monoclinic P2Se in C2/m was studied in LDA (remark: doubtful: it relaxed to a cell whose proportions differ from the given one's by over 8%), where its DOS near E_F (about ±0.4 eV) equals 0.187 states/eV per atom.
HfZrTiS6 in Cm (-1.2% uniaxial strain along [010]) was studied in r2SCAN+rVV10, where its calculated bandgap energy equals 0.68 eV.
Within PBEsol, LaRh3Al2 in P6/mmm is found to have a formation enthalpy of -0.87 eV/atom.
zincblende cadmium sulfide in F-43m was studied in PBE0, where its calculated bandgap energy equals 2.70 eV. Experiment gives it a band gap of 2.42 eV (sphalerite, 298 K).
Within optPBE-vdW, hexagonal nickel carbodiimide in P-6m2 is found to have a maximum local spin moment of 1.247 μB.
BaAgCuZn in R3m was studied in PBEsol+SOC, where its DOS near E_F (about ±0.2 eV) equals 0.544 states/eV per atom.
Within HSE06, monoclinic La4Ga2Pb3Ge3 in C2 is found to have a calculated bandgap energy of 0.00 eV.
triclinic In2Si2S3O3 in P1 was studied in r2SCAN+D3(BJ)-ATM, where its harmonic mean of the directional hole effective masses equals 1.009 m0.
Within LDA, Cs2SeI4 in I4/mmm (-1.5% biaxial strain in the (001) plane) is found to have a volume per atom of 44.7 A^3/atom.
CaSe2 in Cmcm was studied in HISS, where its volume per atom equals 27.0 A^3/atom.
rhombohedral ordered Ga1.5Al0.5O3 in R-3 was studied in PBE0, where its largest normal-mode wavenumber at the simulation cell's Brillouin-zone center equals 773.2 cm^-1.
hexagonal Ti4InSnC2 in P-6m2 was studied in OFR2, where its DOS near E_F (about ±0.2 eV) equals 0.379 states/eV per atom.
Within PBEsol, rhombohedral PbLa2SnO6 in R3 (remark: without LO-TO splitting) is found to have a top zone-centre optical mode of 554 cm^-1.
rhombohedral In5Al2As4P3 in R3m was studied in SevenNet-l3i5 (machine-learned potential), where its bulk elastic modulus equals 57 GPa.
Within PBEsol, triclinic ordered ScTe0.5Se1.5 in P1 (-3% (010) biaxial strain) is found to have a min. optical phonon freq. at Γ (imag. as negative) of 48.18 cm^-1.
tetragonal Au2Ag2Al in I4/mmm (constrained to the Pd2Ag2Al lattice) was studied in r2SCAN+SOC, where its calculated bandgap energy equals 0.00 eV.
hexagonal NaBrF2 in P6_3/mmc (under uniaxial strain of -0.5% in the [0001] direction) was studied in r2SCAN, where its average lateral strain equals 0.202 %.
rhombohedral KRhF6 in R-3 (at 15 GPa) was studied in r2SCAN (remark: without LO-TO splitting), where its top zone-centre optical mode equals 679 cm^-1.
Within PET-MAD-S 1.6 (machine-learned potential), orthorhombic B3NP2 in Imm2 is found to have a volume per atom of 9.6 A^3/atom.
monoclinic MgZnSi2As4 in Pc was studied in PET-MAD-S 1.6 (machine-learned potential), where its isotropic shear modulus μ (Hill approximation) equals 36.34 GPa, its VRH-averaged elastic modulus E equals 91.78 GPa, its largest normal-mode wavenumber at the simulation cell's Brillouin-zone center equals 398.0 cm^-1, its excess enthalpy over a mechanical mixture of Pna21 MgSiAs2 and Pna21 ZnSiAs2 equals 11.92 meV atom⁻¹, its ν_H equals 0.263 and its isotropic aggregate V_P equals 5.249 km s⁻¹.
tetragonal cadmium telluride in P4_2/mnm was studied in bond-order (force field), where its volume per atom equals 36.5 A^3/atom. When CdTe (F-43m) is measured, the volume is 34.01 Å³/atom (diffraction).
Within PBEsol+U+D3(BJ)-ATM, tetragonal lithium zinc bromide in P-42m is found to have a harmonic mean of the directional hole effective masses of 1.088 m0, an isotropic shear modulus μ (Hill approximation) of 6.87 GPa, a VRH-averaged elastic modulus E of 18.36 GPa, an elastic modulus C11 of 24.12 GPa and an elastic modulus C12 of 12.61 GPa.
Within PBEsol, tetragonal Ca4PbTe5 in I4/mmm (at 1 GPa) is found to have a min. optical phonon freq. at Γ (imag. as negative) of 26.55 cm^-1.
Within PET-OMAD-S (machine-learned potential), wolframite-type MgWO4 in P2/c is found to have a volume per atom of 11.0 A^3/atom. When it is measured, the volume is 11.00 Å³/atom (diffraction).
LN-type zinc metastannate (+1% (11-20) biaxial strain) was studied in r2SCAN, where its total energy per atom referenced to zero strain equals 2.123 meV atom⁻¹ and its mean in-plane stress σ_∥ (positive = tensile) equals 2.992 GPa.
Within PBEsol, tetragonal LaIn2HgSi in I4mm is found to have a volume per atom of 24.0 A^3/atom.
Within LDA, Cd2Zn4S5Se in R3m is found to have an electron effective mass of 0.12 m0.
Within DD-RSH-CAM, cubic aluminum vanadate in Fd-3m is found to have a calculated bandgap energy of 5.98 eV.
monoclinic SnPbC3Si3 in Pm was studied in HSE12s, where its calculated bandgap energy equals 0.00 eV.
Within HSE06, rhombohedral MgCd3SeTe3 in R3m is found to have a calculated bandgap energy of 1.63 eV.
Within LAK, hexagonal LiTaTe2 in P6_3/mmc is found to have a formation enthalpy of -0.50 eV/atom.
tetragonal LaPtAl3 in I4mm (constrained to the SrPtAl3 lattice) was studied in PBEsol, where its intrinsic resistivity at 300 K equals 29.4 μΩ cm.